{"compound": "ZnI2O6", "space_group": "P21", "method": "DFT (r2SCAN)", "lattice constant a [Å]": 5.497, "lattice constant b [Å]": 5.119, "lattice constant c [Å]": 9.423, "β of the conventional cell [°]": 90.54, "lab value": "a = 5.465, b = 10.952, c = 5.129 Å (monoclinic, 300 K, c setting, powder XRD, on the paper's own axes)"}
{"compound": "InTe", "space_group": "P63/mmc", "system": "sheet, 3 layers", "method": "PET-OMat-S+D3(BJ) (machine-learned potential)", "cleavage energy [J/m²]": 0.31}
{"compound": "orthorhombic Sc2Se3(010) slab", "space_group": "Pnma", "system": "film 7.6 angstroms in thickness", "method": "PW91", "electron affinity [eV]": 4.58}
{"compound": "rhombohedral Al4GaP5(11-20) slab", "space_group": "R3m", "system": "film 5.8 angstroms in thickness", "method": "PBE+D3(BJ)", "ionization energy [eV]": 5.64}
{"compound": "monoclinic C2N3Ti5", "space_group": "C2/m", "method": "DFT (PBE)", "lattice constant a [Å]": 10.05, "lattice constant b [Å]": 3.026, "lattice constant c [Å]": 7.415, "density [g/cm³]": 5.172, "mean distance to the nearest neighbour [Å]": 2.131, "β of the conventional cell [°]": 119.6}
{"compound": "trigonal N2SiZn", "space_group": "P3m1", "method": "DFT (PBE)", "electron effective mass [electron masses]": 0.21}
{"compound": "MgHf2O5", "space_group": "Cmcm", "method": "DFT (PBEsol)", "electron effective mass [electron masses]": 0.48}
{"compound": "CaAg", "space_group": "Cmcm", "system": "neutral Ca vacancy, 24-atom cell, Ca-rich", "method": "DFT (PBEsol)", "formation energy [eV]": 2.52}
{"compound": "tetragonal Cd2Cu3MgP4", "space_group": "P-42m", "method": "DFT (LDA)", "density of states within about 0.4 eV of the Fermi level [states/eV per atom]": 0.446}
{"compound": "orthorhombic Cu3S2Se2Ta", "space_group": "Cmm2", "method": "DFT (PBEsol)", "computed band gap [eV]": 1.65}
{"compound": "alpha-cristobalite SiO2", "space_group": "P41212", "method": "Tersoff (force field)", "volume [Å³ per atom]": 15.3, "lab value": "volume = 14.27 Å³/atom (296 K, diffraction)"}
{"compound": "trigonal AsBi3Ca2Mg4", "space_group": "P3m1", "method": "PET-OMat-S (machine-learned potential)", "elastic constant C44 [GPa]": 25.02, "Poisson's ratio (Hill average)": 0.254}
{"compound": "orthorhombic GeIrPtSi(100) slab", "space_group": "Pmn21", "system": "film 5.4 angstroms in thickness", "method": "optB88-vdW", "density of states within about 0.2 eV of the Fermi level [states/eV per atom]": 0.419}
{"compound": "monoclinic Ga4S3Se", "space_group": "Cm", "system": "two-dimensional (2D) nanosheet, 1 ML", "method": "HSE03", "remark": "doubtful", "electron affinity [eV]": 3.43}
{"compound": "rhombohedral Al2SeTe", "space_group": "R3m", "system": "two-dimensional (2D) nanosheet, 1 ML", "method": "hybrid DFT (HSE06)", "remark": "doubtful", "electron affinity [eV]": 3.42}
{"compound": "tetragonal SZr(001) slab", "space_group": "P4/nmm", "system": "film 10.7 angstroms in thickness", "method": "DFT (LDA)", "work function [eV]": 3.55}
{"compound": "cubic GaLa3(111) slab", "space_group": "Pm-3m", "system": "film 11.4 angstroms in thickness", "method": "DFT (PBE)", "density of states within about 0.2 eV of the Fermi level [states/eV per atom]": 1.216}
{"compound": "tetragonal F2NaRb(110) slab", "space_group": "P4/mmm", "system": "film 13.2 angstroms in thickness", "method": "DFT (LDA)", "ionization energy [eV]": 5.87}
{"compound": "In2AlGaO6", "space_group": "Cm", "method": "DFT (PBE)", "volume [Å³ per atom]": 12.2}
{"compound": "tetragonal GeNi6Si", "space_group": "P4/mmm", "method": "DFT (PBE)", "lattice constant a [Å]": 3.543, "lattice constant c [Å]": 7.086}
{"compound": "hexagonal BBaFO3Zn", "space_group": "P-6", "method": "PBE+D3", "computed widest gap near the Fermi level [eV]": 3.676, "computed gap between filled and empty levels [eV]": 3.676, "lab value": "optical gap = 5.56 eV (UV cut-off)"}
{"compound": "Mg5Cd", "space_group": "C2/m", "system": "(010) surface, 4.8 Å film", "method": "DFT (PBE)", "density of states within about 0.2 eV of the Fermi level [states/eV per atom]": 0.586}
{"compound": "orthorhombic HfO8Zr3", "space_group": "Pmm2", "method": "HSE06@PBE", "computed widest gap near the Fermi level [eV]": 6.170, "computed gap between filled and empty levels [eV]": 6.170}
{"compound": "monoclinic Cu2InLaO4(010) slab", "space_group": "C2/m", "system": "film 9.1 angstroms in thickness", "method": "hybrid DFT (HSE06)", "computed band gap [eV]": 2.47}
{"compound": "InPtZn", "space_group": "Imma", "method": "DFT (PBEsol)", "lattice constant a [Å]": 5.083, "lattice constant b [Å]": 5.465, "lattice constant c [Å]": 7.248, "density [g/cm³]": 12.38, "mean distance to the nearest neighbour [Å]": 2.720, "mean distance from In to its 16 nearest neighbours [Å]": 3.098}
{"compound": "rhombohedral AlO3Sc", "space_group": "R32", "system": "gallium-for-aluminum substitution (GaAl), 1-in-8 replacement", "method": "SevenNet-0 (machine-learned potential)", "substitution energy [eV]": 2.82}
{"compound": "WN", "space_group": "P63mc", "system": "neutral N vacancy, 36-atom cell", "method": "DFT (PBE)", "mean outward shift of the defect site's first shell of neighbours [Å]": -0.104, "largest shift of a host atom [Å]": 0.170}
{"compound": "cubic Al3Zn(111) slab", "space_group": "Pm-3m", "system": "film 13.9 angstroms in thickness", "method": "DFT (PBE)", "computed band gap [eV]": 0.00}
{"compound": "rhombohedral Mg3O5Zn2", "space_group": "R-3m", "system": "neutral antisite magnesium on the zinc sublattice (MgZn), 40 atoms per supercell", "method": "PBE0", "computed widest gap near the Fermi level [eV]": 5.185, "computed gap between filled and empty levels [eV]": 5.185}
{"compound": "rutile GeO2(100) slab", "system": "film 6.6 angstroms in thickness", "method": "hybrid DFT (HSE06)", "computed smallest direct gap [eV]": 4.181, "lab value": "bulk GeO2 (rutile, P42/mnm): band gap = 4.68 eV"}
{"compound": "ZrCuSiAs", "space_group": "P4/nmm", "system": "Sn substituting for As, 1 in 8", "method": "DFT (PBEsol)", "substitution energy [eV]": 1.32}
{"compound": "tetragonal K2NaS4Sb", "space_group": "I-42m", "method": "PBE+D4", "hole mass (harmonic mean over directions) [m_e]": 1.354}